Simulation summary

We ran DFT (r2SCAN) on Pt3CuAl [Cmcm] and found that its bulk modulus is 226 GPa. We ran r2SCAN+U on FeMo2O4 [I41/amd] and found that its bulk modulus is 147 GPa. When BaIrSn [P4/nmm] is calculated with r2SCAN+rVV10, the bulk modulus is 43 GPa. When Ni8CrNb15O48 [P1] is calculated with r2SCAN+U, the bulk modulus is 169 GPa. When Ti16Ru15Te [Fm-3m] is calculated with DFT (r2SCAN), the bulk modulus is 216 GPa. When layered perovskite Sr2IrO4 is calculated with DFT (r2SCAN), the bulk modulus is 142 GPa. In experiments on Sr2IrO4 (I41/acd), the bulk modulus is 162 GPa (20 K, synchrotron powder XRD in a diamond anvil cell with helium). We ran DFT (r2SCAN) on orthorhombic CaBi4Ti4O15 and found that its bulk modulus is 93 GPa. When ZnAl2GeN4 [I-42m] is calculated with DFT (r2SCAN), the bulk modulus is 200 GPa. When Ni3Al9O16 [P1] is calculated with DFT (r2SCAN), the bulk modulus is 204 GPa. We ran DFT (r2SCAN) on LiHg2InS4 [I-4] and found that its bulk modulus is 48 GPa. We ran DFT (r2SCAN) on Ni9Cu3Ge4P2 [P-62m] and found that its bulk modulus is 177 GPa. When Ni2OsTe6 [P-31m] is calculated with DFT (LDA), the bulk modulus is 67 GPa. When Mg10Hg2B18O39 [Cm] is calculated with DFT (r2SCAN), the bulk modulus is 178 GPa. When NaZr3O2N2 [R-3m] is calculated with DFT (r2SCAN), the bulk modulus is 158 GPa. When Ca2Pd2Sb [Fdd2] is calculated with DFT (r2SCAN), the bulk modulus is 65 GPa. When Rb2CuZn2Ga2AlS8 [Cc] is calculated with DFT (r2SCAN), the bulk modulus is 45 GPa. When Zn5Te4Se [I-4] is calculated with DFT (r2SCAN), the bulk modulus is 52 GPa. When SrTaF7 [P21/m] is calculated with DFT (r2SCAN), the bulk modulus is 59 GPa. When Pt4Sc3InO14 [R-3m] is calculated with DFT (r2SCAN), the bulk modulus is 225 GPa. We ran DFT (r2SCAN) on ScHBr2 [P63/mmc] and found that its bulk modulus is 24 GPa. When CsRbBa2Hf2Ta2O12 [Pmma] is calculated with DFT (r2SCAN), the bulk modulus is 97 GPa. When CsRbWMo2Tc3Sb3Se3 [P21/m] is calculated with r2SCAN+rVV10, the bulk modulus is 34 GPa. We ran r2SCAN+rVV10 on TlYCl6 [P21/c] and found that its bulk modulus is 28 GPa. When TaW2Mo5Ge4Si12 [P4/mmm] is calculated with DFT (r2SCAN), the bulk modulus is 208 GPa. We ran DFT (r2SCAN) on IrAl [P213] and found that its bulk modulus is 227 GPa. We ran DFT (r2SCAN) on CdZn2BeS4 [Pmn21] and found that its bulk modulus is 77 GPa. We ran DFT (r2SCAN) on Pt2InGa [P21/m] and found that its bulk modulus is 134 GPa. We ran DFT (r2SCAN) on Sc18Co8Ga4GeSi [P4/mmm] and found that its bulk modulus is 84 GPa. We ran DFT (r2SCAN) on ZnHfO3 [R3c] and found that its bulk modulus is 184 GPa. We ran r2SCAN+U on TiVO4 [C2/m] and found that its bulk modulus is 177 GPa. We ran DFT (r2SCAN) on Cu3W2O8 [P-1] and found that its bulk modulus is 90 GPa. We ran DFT (r2SCAN) on ZnSnO2 [Pnnm] and found that its bulk modulus is 38 GPa.